Simulation summary

* C1 Sc1 Y1 [No. 10]: MVS density of states within about 0.2 eV of the Fermi level 0.596 states/eV per atom
* MoP (molybdenum phosphide) [No. 187], biaxial ε∥ = +1.5%, (112̄0) plane: r2SCAN density of states within about 0.2 eV of the Fermi level 0.379 states/eV per atom, mean Fermi velocity 6.313 10⁵ m/s, energy relative to the unstrained cell 9.540 meV/atom, mean in-plane stress, positive in tension 7.003 GPa
* cubic zirconium mononitride, biaxial ε∥ = -1.5%, (111) plane: r2SCAN+D3(BJ) density of states within about 0.2 eV of the Fermi level 0.312 states/eV per atom, mean Fermi velocity 10.48 10⁵ m/s, Drude plasma energy (mean over directions) 8.899 eV, Drude plasma energy (in the basal plane) 8.911 eV, Drude plasma energy (along c) 8.876 eV, resistivity times mean free path, ρλ (mean over directions) 6.824 10⁻¹⁶ Ω m² [experimental value: ZrN (Fm-3m): plasma energy = 8.08 eV (film, Drude-Lorentz fit to a published dielectric function), plasma energy = 7.66 eV (film, 295 K, Drude-Lorentz fit to published optical spectra), plasma energy = 8.07 eV (at room temperature, by spectroscopic ellipsometry, on an epitaxial film)]
* N4 Nb2 Ta1 Ti1 [No. 156]: LDA density of states within about 0.2 eV of the Fermi level 0.358 states/eV per atom
* BaCu3O4 [Cmmm]: BEEF-vdW density of states within about 0.2 eV of the Fermi level 0.278 states/eV per atom, spin polarisation near the Fermi level 12.90 %, largest spin moment on one atom 0.332 μB
* Ag1 Ga1 Zr4 [No. 97]: PBEsol density of states within about 0.2 eV of the Fermi level 1.093 states/eV per atom, shear modulus (Hill average) 33.51 GPa, Young's modulus (Hill average) 91.69 GPa, elastic constant C11 161.3 GPa, elastic constant C12 86.40 GPa, elastic constant C13 96.23 GPa
* C1 Ni1 Rh2 Zn1 [No. 123]: PBEsol+SOC density of states within about 0.2 eV of the Fermi level 0.265 states/eV per atom
* Fe3 Rh2 [No. 139]: WC density of states within about 0.2 eV of the Fermi level 0.863 states/eV per atom, spin polarisation near the Fermi level -68.97 %, largest spin moment on one atom 3.163 μB
* Ag1 Al2 Co1 La1 [No. 123]: HSE06 density of states within about 0.2 eV of the Fermi level 0.477 states/eV per atom
* L12 TiPd₃, biaxial ε∥ = +2%, (001) plane: r2SCAN-L density of states within about 0.2 eV of the Fermi level 0.644 states/eV per atom, mean Fermi velocity 1.980 10⁵ m/s, energy relative to the unstrained cell 8.359 meV/atom, mean in-plane stress, positive in tension 4.319 GPa
* TiZn2 [P-3m1], on the lattice of ScZn2: LDA (VWN) density of states within about 0.2 eV of the Fermi level 0.741 states/eV per atom
* Cu3 Sc2 Zr1 [No. 123]: LDA density of states within about 0.2 eV of the Fermi level 0.923 states/eV per atom
* Ca1 Cd3 Zn1 [No. 107]: HSE06 density of states within about 0.2 eV of the Fermi level 0.413 states/eV per atom
* PdAlF6 [C2/m]: vdW-DF3-opt2 density of states within about 0.2 eV of the Fermi level 0.713 states/eV per atom
* Ti₂N (dititanium nitride) [No. 166], keeping the Mo₂N lattice: LDA density of states within about 0.2 eV of the Fermi level 0.895 states/eV per atom, mean Fermi velocity 2.709 10⁵ m/s
* C1 Si3 Sn4 [No. 156], +2.25% (0001) biaxial strain, out-of-plane dimension fixed: rSCAN density of states within about 0.2 eV of the Fermi level 0.088 states/eV per atom
* C1 Hf2 N2 Ti1 [No. 139], keeping the Hf₂ZrCN₂ lattice: PBEsol density of states within about 0.2 eV of the Fermi level 0.294 states/eV per atom, Drude plasma energy (mean over directions) 5.888 eV, Drude plasma energy (in the basal plane) 6.727 eV, Drude plasma energy (along c) 3.673 eV, resistivity times mean free path, ρλ (mean over directions) 10.67 10⁻¹⁶ Ω m², resistivity times mean free path, ρλ (in the basal plane) 8.513 10⁻¹⁶ Ω m²
* Cu3 Sn1 [No. 139]: LDA density of states within about 0.2 eV of the Fermi level 0.226 states/eV per atom, mean Fermi velocity 10.06 10⁵ m/s
* Co1 Ni1 O2 Te2 [No. 99], biaxial ε∥ = +2.4%, (001) plane: r2SCAN (remark: doubtful: the cells may be in different spin or electronic states, so their differences needn't come from the stated change) density of states within about 0.2 eV of the Fermi level 0.394 states/eV per atom, spin polarisation near the Fermi level -26.44 %, largest spin moment on one atom 2.371 μB, mean in-plane stress, positive in tension -11.60 GPa
* SrLiZn [P4/nmm], on the lattice of SrMgZn: WC density of states within about 0.2 eV of the Fermi level 0.827 states/eV per atom
* N1 Sc2 [No. 186], biaxial ε∥ = +3.6%, (112̄0) plane: OFR2 density of states within about 0.2 eV of the Fermi level 0.810 states/eV per atom, energy relative to the unstrained cell 26.96 meV/atom, mean in-plane stress, positive in tension 7.424 GPa
* L21 YPd₂Sn: PBEsol density of states within about 0.2 eV of the Fermi level 0.508 states/eV per atom, mean Fermi velocity 5.071 10⁵ m/s
* NiSbAs [Pmn21]: MS1 density of states within about 0.2 eV of the Fermi level 0.403 states/eV per atom
* InAl3N2As2 [P3m1]: PBEsol+D3(BJ) density of states within about 0.2 eV of the Fermi level 0.075 states/eV per atom